Simulation summary

trigonal InAl2BP4 [P3m1], -0.75% uniaxial deformation along [0001] / PET-OMAD-S (machine-learned potential) (remark: without LO-TO splitting) / highest-frequency Γ mode without LO–TO splitting 682 cm-1
In3GaSe3S [P3m1] / PBE+D3(BJ) (remark: without LO-TO splitting) / highest-frequency Γ mode without LO–TO splitting 277 cm-1
Co2CuAl [P4/mmm] / PBE (remark: without LO-TO splitting) / highest-frequency Γ mode without LO–TO splitting 318 cm-1
tetragonal In2PAs [P-4m2], +1.5% equibiaxial strain in (001) / LDA (remark: without LO-TO splitting) / highest-frequency Γ mode without LO–TO splitting 300 cm-1
tetragonal CdHg4S5 [I-4m2] / Stillinger-Weber (force field) (remark: without LO-TO splitting) / highest-frequency Γ mode without LO–TO splitting 365 cm-1
tetragonal Zr2CN [P4/mmm], +0.75% uniaxial deformation along [100] / vdW-DF-cx (remark: without LO-TO splitting) / highest-frequency Γ mode without LO–TO splitting 521 cm-1
ilmenite-type LiNbO3, P = 12 GPa / WC (remark: without LO-TO splitting) / highest-frequency Γ mode without LO–TO splitting 796 cm-1; vs expt.: LiNbO3 (R-3) at ambient pressure: highest zone-centre phonon 738 cm⁻¹ (powder, Raman scattering)
B11 ZrAg [P4/nmm] / EAM (force field) (remark: doubtful: it relaxed to a cell whose proportions differ from the given one's by over 8%; without LO-TO splitting) / highest-frequency Γ mode without LO–TO splitting 193 cm-1
trigonal SnSiGe2 [P3m1], -2.4% uniaxial deformation along [11-20] / r2SCAN (remark: without LO-TO splitting) / highest-frequency Γ mode without LO–TO splitting 387 cm-1
trigonal Ge3Si [P-3m1], +1.6% strain along [0001], no Poisson relaxation / RPBE (remark: without LO-TO splitting) / highest-frequency Γ mode without LO–TO splitting 365 cm-1
cubic Co2InGe [Fm-3m] / PBEsol (remark: without LO-TO splitting) / highest-frequency Γ mode without LO–TO splitting 215 cm-1
InBN2 [R3m] / LDA (remark: without LO-TO splitting) / highest-frequency Γ mode without LO–TO splitting 1172 cm-1